DFT results

* CSi7 (P-4m2): DFT (PBEsol) elastic constant C33 183.2 GPa, elastic constant C44 80.62 GPa, Poisson's ratio (Hill average) 0.246, Vickers hardness (empirical estimate) 9.948 GPa, longitudinal speed of sound in a polycrystal 8.834 km/s, transverse speed of sound in a polycrystal 5.124 km/s
* Co6SnTeSe (I4mm), FM: HSEsol computed band gap 0.0 eV
* In2O3 (diindium trioxide) (Cmc2_1), +3% biaxial strain parallel to (001), zero out-of-plane strain: DFT (r2SCAN) electron effective mass 0.27 m_e [measured: unstrained In2O3 (cubic, Ia-3): electron mass 0.3 m_e]
* Cs2NaLi2Br5 (P1), -1.5% [100] uniaxial strain: hybrid DFT (HSE06) computed smallest direct gap 5.475 eV
* ZnTe (zinc telluride) (P-3m1): DSH computed band gap 1.9 eV [measured: ZnTe (phase not stated): band gap 2.26 eV (300 K, direct; zincblende and wurtzite not distinguished)]
* RbCr5S8 (C2/m), (001) in-plane biaxial strain of +0.5%: DFT (PBEsol) volume 18 Å³/atom [measured: unstrained RbCr5S8 (C2/m): volume 18.40 Å³/atom (diffraction)]
* BaSe2S (P-42_1m): DFT (PBEsol) hole mass (harmonic mean over directions) 0.744 m_e
* Mg2Cd5O7 (Imm2): SOGGA computed band gap 0.2 eV
* ScY2Ga2N5 (Imm2): PET-OMAD-S (machine-learned potential) formation energy -1.1 eV/atom
* SnGe2 (P6_222): DFT (r2SCAN) volume 22 Å³/atom
* Ti5Ru3 (P4/mmm): RPA@r2SCAN formation energy -0.6 eV/atom
* YBrClI (P-1), -0.5% [010] uniaxial strain: rVV10 (remark: doubtful) electron effective mass 1.22 m_e